Computed values

W2C (Pbcn), compare: mixture by RPBE → GGA-RPBE atomic volume 12.75 A^3/atom, RPBE formation energy 0.000 eV per atom [experiment: W2C (hexagonal): formation enthalpy -0.0912 eV/atom (298 K)]
V5Ge3 (I4/mcm), compare: elements by RPBE → GGA-RPBE atomic volume 14.19 A^3/atom, RPBE formation energy -0.348 eV per atom, largest atomic magnetic moment calculated with the RPBE functional 0.00 μB [experiment: formation enthalpy -331.8 kJ/mol (tetragonal, 298 K); V5Ge3 (P63/mcm): volume 14.23 Å³/atom (diffraction)]